Hf5S7Se3 (Cm, No. 8) was studied in HSE06+D3(BJ), where its calculated smallest valence-to-conduction band gap at the same k-point equals 1.702 eV and its hole eff. mass (directional harmonic avg.) equals 0.441 m₀. the (101) indium antimonide surface (P42/mnm, No. 136) (thickness t = 12.0 Å) was studied in r²SCAN, where its calculated smallest valence-to-conduction band gap at the same k-point equals 1.008 eV. Measurements on bulk InSb (F-43m) find a band gap of 0.16 eV. Within LDA, AgCuAl2Se4 (I-42m) is found to have a calculated smallest valence-to-conduction band gap at the same k-point of 0.503 eV. Within HSE12, a two-dimensional crystal of SbSeCl (P3m1, No. 156) (1-layer slab) is found to have a calculated smallest valence-to-conduction band gap at the same k-point of 2.562 eV. ZnSi2O5 (Cmcm, No. 63) was studied in HSE06, where its calculated smallest valence-to-conduction band gap at the same k-point equals 6.168 eV. MoSTe (Pmmn, No. 59) was studied in HSE06+D3, where its calculated smallest valence-to-conduction band gap at the same k-point equals 1.468 eV. Within HSE06, the (110) K3In2Br5 surface (I4/mmm, No. 139) (thickness t = 6.5 Å) is found to have a calculated smallest valence-to-conduction band gap at the same k-point of 3.623 eV. The (010) surface of Sc2Ga3AlN6 (Cmmm) (12.8 Å film) was studied in sX-LDA, where its calculated smallest valence-to-conduction band gap at the same k-point equals 1.259 eV. Within sX-LDA, the (100) surface of InGaBSb3 (Imm2) (4.1 Å film) is found to have a calculated smallest valence-to-conduction band gap at the same k-point of 0.572 eV. Within HSE12, the (010) Ca2GaGeAs surface (P21/m, No. 11) (thickness t = 8.3 Å) is found to have a calculated smallest valence-to-conduction band gap at the same k-point of 0.474 eV. Within HSE06, the (110) surface of HgZnSe2 (I-42d) (6.3 Å film) is found to have a calculated smallest valence-to-conduction band gap at the same k-point of 2.062 eV. Within HSE06, the (110) Pd3Zn2O8 surface (C2/m, No. 12) (thickness t = 10.0 Å) is found to have a calculated smallest valence-to-conduction band gap at the same k-point of 1.827 eV. LiLaAg2P2 (P-3m1, No. 164) was studied in HSE06, where its calculated smallest valence-to-conduction band gap at the same k-point equals 1.246 eV and its hole eff. mass (directional harmonic avg.) equals 0.198 m₀. Within vdW-DF, magnesium oxide (P63mc, No. 186) is found to have a calculated smallest valence-to-conduction band gap at the same k-point of 3.877 eV. In the lab, MgO (rock salt, Fm-3m) shows a band gap of 7.83 eV. Within PBEsol, the (11-20) surface of GaAlSe3 (R3c) (6.4 Å film) (remark: doubtful: the cells may differ in a second way, such as a distortion that only some of them made, so their differences needn't come from the stated change) is found to have a calculated smallest valence-to-conduction band gap at the same k-point of 0.788 eV. Within HSE06, the (100) BaMg2O3 surface (Immm, No. 71) (thickness t = 3.5 Å) is found to have a calculated smallest valence-to-conduction band gap at the same k-point of 3.523 eV.